Calculations on O8Te3Zn2 in C2/c, #15 with r2SCAN+rVV10 yield a net magnetic moment μ of 0.0 μB per atom.

Calculations on MgHfN2 in I41/amd with r2SCAN meta-GGA yield a Debye-averaged speed of sound of 4.70 km/s, a maximum speed of sound in any direction of 7.44 km/s, a lowest elastic wave velocity along any direction of 3.67 km/s, a longitudinal acoustic impedance of the polycrystalline aggregate of 59.8 MRayl and a minimum lattice thermal conductivity at 300 K (Cahill model) of 1.37 W m⁻¹ K⁻¹.

Calculations on cubic BaSnO3 in Pm-3m (temperature: 300, mass of: Ba, mass: 34.3) with Boltzmann equation in the hybrid HSE06, with Ba's mass set to 34.3 yield a proportion of lattice thermal conductivity due to interband phonon tunnelling at 300 K (Boltzmann transport, HSE06, modified mass for one element) of 2.87 %, a HSE06-BTE ratio of four-phonon to total scattering for heat-conducting modes at T = 300 K, with the mass of one atomic species altered of 14.1 %, a phonon mean free path at 50% cumulative lattice thermal conductivity at 300 K (BTE, HSE06, one element's mass changed) of 20.8 nm, a lattice thermal conductivity along the a axis at 300 K from the Boltzmann transport equation using HSE06, with the mass of one element altered of 10.71 W m⁻¹ K⁻¹, a lattice thermal conductivity along the b axis at 300 K from the Boltzmann transport equation in HSE06 with the atomic mass of one element changed of 10.71 W m⁻¹ K⁻¹ and a c-axis κL at 300 K (HSE06, phonon BTE, one element's mass modified) of 10.71 W m⁻¹ K⁻¹.

With r2SCAN, intrinsic part, bands filled at 300 K, we obtain for HgLaPd in P-62m, #189 a collinear spin Hall conductivity from r2SCAN with spins parallel to the spin current of 244 ħ/e S/cm and a spin Hall conductivity (r2SCAN) of 200 ħ/e S/cm.

With r2SCAN meta-GGA, we obtain for AgCo4Sc5 in P4/mmm, #123 (remark: metallic, and in good metals electrons carry most of the heat) a Debye-averaged speed of sound of 3.49 km/s, a maximum speed of sound in any direction of 5.61 km/s, a lowest elastic wave velocity along any direction of 3.07 km/s, a longitudinal acoustic impedance of the polycrystalline aggregate of 31.3 MRayl and a minimum lattice thermal conductivity at 300 K (Cahill model) of 0.90 W m⁻¹ K⁻¹.

Calculations on Ba5Bi2O2(112) surface in P4/mmm, #123 with r2SCAN meta-GGA yield a valence band maximum below the vacuum level of 3.0 eV.

With DD-r2SCANH with spin-orbit coupling, we obtain for thortveitite-type In2Ge2O7 in C2/m a calculated energy gap of 5.2 eV. As measured, it has a band gap of 4.43 eV.

Calculations on Cs2O2Pb in P-1, #2 with r2SCANh yield a volume of 29 Å3/atom.

Calculations on Ba2F6OTi in Cc, #9 with r2SCAN+U+rVV10 yield an incompressibility of 68 GPa.

With r2SCAN meta-GGA, we obtain for C2Cr3Ga in P63/mmc, #194 a net magnetic moment μ of 0.4 μB per atom.

With AMSET without the carriers' screening of phonons (r2SCAN's bands fitted to HSE06's, with spin-orbit coupling), we obtain for Ba3Sn2 in P43212, #96 a Fröhlich scattering fraction for holes in the impurity-free crystal at 900 K of 87 %, a p-type power factor anisotropy at 900 K (AMSET, best-axis peak over worst-axis value at the same doping) of 2.5, a p-type PF_max (AMSET, best axis, 900 K) of 6.5 μW/(cm K²), an AMSET electrical conductivity at 900 K for a hole concentration of 10¹⁹ cm⁻³ of 6 S/cm and an AMSET-calculated mobility at 900 K for a hole concentration of 10¹⁹ cm⁻³ of 2 cm²/Vs.

With anisotropic Eliashberg theory in r2SCAN, we obtain for InTe in Fm-3m an anisotropic Eliashberg Tc (r2SCAN) of 3.4 K. In the lab, it shows a superconducting temperature of 3.51 K (by magnetisation, on a polycrystal).

With r2SCAN meta-GGA, we obtain for GaNi3Sc4 in Im-3m, #229 a formation energy of -0.5 eV atom⁻¹.

With r2SCAN, with HSE06's ε∞, we obtain for Ca2FeO3Cl in P4/nmm a static relative permittivity of 54.

With r2SCAN meta-GGA, we obtain for Na4CdO3 in Cc a ρ of 3.31 g/cm³, an energy relative to competing phases of 32 meV per atom and an E_coh of 3.07 eV atom⁻¹.

Calculations on inverse Heusler CoFe2Si in F-43m, #216 with r2SCAN meta-GGA yield a volume of 11 Å3/atom.